formula  space group  system  measured  functional  result
ZnSr<sub>2</sub>N<sub>2</sub>  I4/mmm  under biaxial strain of +1% in the (100) plane  unstrained ZnSr2N2 (I4/mmm): a = 3.857, c = 12.935 Å (diffraction)  GGA-PBEsol  cell length c 12.84 angstrom; crystallographic density D<sub>x</sub> 4.725 g/cc; mean distance to the closest neighbouring atom 2.118 angstrom; minimum distance from Zn to its nearest neighbors 1.832 angstrom; distance from zinc to the furthest atom in its first coordination sphere 1.832 angstrom; out-of-plane strain ε<sub>⊥</sub> for the (100) orientation -0.559 %
ordered Sc<sub>0.5</sub>Ga<sub>0.5</sub>N  P4/mmm  under biaxial strain of -0.5% in the (100) plane  -  GGA-PBE  cell length c 4.421 angstrom; crystallographic density D<sub>x</sub> 5.538 g/cc; mean distance to the closest neighbouring atom 2.200 angstrom; minimum distance from N to its nearest neighbors 2.200 angstrom; distance from nitrogen to the furthest atom in its first coordination sphere 2.210 angstrom; out-of-plane strain ε<sub>⊥</sub> for the (100) orientation 0.238 %
Al<sub>2</sub>CS  R3m  uniaxial strain ε = +2% along [11-20]  -  LDA  cell length c 17.82 angstrom; crystallographic density D<sub>x</sub> 2.687 g/cc; mean distance to the closest neighbouring atom 2.020 angstrom; minimum distance from C to its nearest neighbors 1.891 angstrom; distance from carbon to the furthest atom in its first coordination sphere 2.019 angstrom; mean transverse strain ε<sub>trans</sub> -0.472 %
Li2TaNbO6  R3  +0.8% uniaxial strain along [11-20]  -  GGA-PBEsol  cell length c 13.77 angstrom; crystallographic density D<sub>x</sub> 6.034 g/cc; mean distance to the closest neighbouring atom 1.933 angstrom; minimum distance from Li to its nearest neighbors 2.040 angstrom; distance from lithium to the furthest atom in its first coordination sphere 2.294 angstrom; mean transverse strain ε<sub>trans</sub> -0.163 %